Simulation summary

We ran rVV10 on the tin platinum selenide SnPtSe4 (P-3m1) and found that its N(E) within ~0.2 eV of EF is 0.195 states/eV per atom.

We ran DFT-PBE on intermetallic AuCuSn2 (Pnnm) (uniaxial [010] strain of +2%) and found that its N(E) within ~0.2 eV of EF is 0.340 states/eV per atom, its strain energy per atom is 0.959 meV/atom and its tension-positive uniaxial stress is 0.778 GPa.

We ran DFT-r2SCAN on MAX-phase V2CGe (using the Cr2CGe cell parameters) and found that its N(E) within ~0.2 eV of EF is 0.563 states/eV per atom.

When intermetallic NbCo2Ru (P4/mmm) is calculated with r²SCAN+rVV10, the N(E) within ~0.2 eV of EF is 0.934 states/eV per atom and the Fermi velocity averaged over the Fermi surface is 3.450 10⁵ m/s.

We ran DFT-PBE on the titanium tantalum silicide TiTaSi4 (F222) and found that its N(E) within ~0.2 eV of EF is 0.255 states/eV per atom.

When CuIn2GeO6 (P-6m2) is calculated with DFT-PBEsol, the N(E) within ~0.2 eV of EF is 0.122 states/eV per atom, the spin polarization ratio near the Fermi energy is 12.64 % and the maximum local spin moment is 0.603 Bohr magnetons.

We ran MS2 on the barium strontium niobium oxide BaSrNb2O6 (P4/mmm) and found that its N(E) within ~0.2 eV of EF is 0.258 states/eV per atom.

When C15 CaPd2 (Fd-3m) (at 8 GPa) is calculated with DFT-r2SCAN, the N(E) within ~0.2 eV of EF is 0.492 states/eV per atom and the melting point is 1858 K. As measured, CaPd2 (Fd-3m) at ambient pressure has a melting point of 1573 K.

We ran DFT-PBEsol on intermetallic Mg2PtCd (P6_3/mmc) and found that its N(E) within ~0.2 eV of EF is 0.470 states/eV per atom.

When the manganese iron aluminum arsenide MnFeAlAs (P2_1) (+2% [100] uniaxial strain, lateral dimensions fixed) is calculated with LAK, the N(E) within ~0.2 eV of EF is 0.434 states/eV per atom, the spin polarization ratio near the Fermi energy is -7.75 % and the maximum local spin moment is 2.908 Bohr magnetons.

When the iridium palladium nickel germanide IrPd2NiGe4 (Pm) is calculated with optB86b-vdW, the N(E) within ~0.2 eV of EF is 0.282 states/eV per atom.

When intermetallic CoAl4 (C2/m) (at 10 GPa) is calculated with DFT-PBE, the N(E) within ~0.2 eV of EF is 0.409 states/eV per atom.

We ran LAK on the strontium zirconium niobium oxide Sr2ZrNbO6 (P4/mmm) (at 8 GPa) and found that its N(E) within ~0.2 eV of EF is 0.221 states/eV per atom.

We ran DFT-r2SCAN on MnVO2S2 (Pm) and found that its N(E) within ~0.2 eV of EF is 0.363 states/eV per atom, its spin polarization ratio near the Fermi energy is 70.77 % and its maximum local spin moment is 3.395 Bohr magnetons.

When ScTe (Fm-3m) is calculated with AM05, the N(E) within ~0.2 eV of EF is 0.725 states/eV per atom and the Fermi velocity averaged over the Fermi surface is 5.764 10⁵ m/s.

When hexagonal close-packed ruthenium is calculated with PW91, the N(E) within ~0.2 eV of EF is 0.818 states/eV per atom and the Fermi velocity averaged over the Fermi surface is 6.705 10⁵ m/s.